Formula & Space group & experiment & Functional & Remark & Result \\
\hline
orthorhombic BeN2Si & No. 33 & volume = 8.36 Å³/atom (diffraction) & r²SCAN & - & mean atomic volume 8.3 Å3/atom \\
GeMn8(1 0 0) surface & No. 139 & - & r²SCAN & - & surface energy γ 1.66 J m-2 \\
Si3Ti2Y2 & No. 15 & - & r²SCAN & - & maximum local moment m_max 1.08 μB; net magnetization 0.15 T; absolute spin polarisation at the Fermi level 10 %; energy by which FM order is favored over the best competing order 5 meV per magnetic atom \\
Cu3Ga2In3P2S6(2 1 1) surface & No. 121 & - & r²SCAN+rVV10 & - & surface energy γ 0.90 J m-2 \\
BaCo4N2 & No. 65 & - & r²SCAN & - & formation energy per atom -0.09 eV/atom \\
Fe3Ga & No. 223 & - & r²SCAN & - & shear modulus G 48 GPa; Young's modulus 130 GPa \\
B4CSc3 & No. 12 & - & r²SCAN & the magnetic order is undecided & net spin moment 0.01 μB/atom \\
GeMg2Mn2Si & No. 99 & - & r²SCAN & - & bulk modulus B 69 GPa \\